Computed values

| Crystal | Symmetry | Case | Theory | Remark | ω_max(Γ) [cm-1] | measured |
|---|---|---|---|---|---|---|
| MgCd2ZnSe4 | I-4 | - | DFT (PBE) | without LO-TO splitting | 276 | - |
| Na6STeCl2 | C2 | - | PET-OMat-S (machine-learned potential) | without LO-TO splitting | 280 | - |
| HfTiZr2O8 | I-42m | -0.75% (110) biaxial strain | DFT (PBE) | without LO-TO splitting | 724 | - |
| In3GaSb4 | P-43m | - | MACE-MPA-0 (machine-learned potential) | without LO-TO splitting | 187 | - |
| YTaO4 | P-4m2 | - | r2SCAN meta-GGA | without LO-TO splitting | 677 | YTaO4 (C2/c): highest zone-centre phonon = 825 cm⁻¹ (powder, Raman at room temperature) |
| WMoS4 | P-6m2 | at 1.5 GPa | PBE+D3(BJ) | without LO-TO splitting | 471 | - |
| GaAlP2 | P-4m2 | - | DFT (PBEsol) | without LO-TO splitting | 434 | - |
| α-TiPd | - | +3% [010] uniaxial strain | DFT (PBE) | without LO-TO splitting | 224 | - |
| La2ZrN2S2 | P-6m2 | - | MACE-MPA-0 (machine-learned potential) | without LO-TO splitting | 316 | - |
| Ru | - | - | r2SCAN+D3(BJ) | without LO-TO splitting | 265 | - |
| beta-Si3N4 | - | -0.8% (0001) biaxial strain | r2SCAN meta-GGA | without LO-TO splitting | 1083 | unstrained Si3N4 (beta, P63/m): highest zone-centre phonon = 1045 cm⁻¹ (ceramic, 300 K, micro-Raman) |
| L12 Pt3In | Pm-3m | - | CHGNet 0.3.0 (machine-learned potential) | without LO-TO splitting | 143 | - |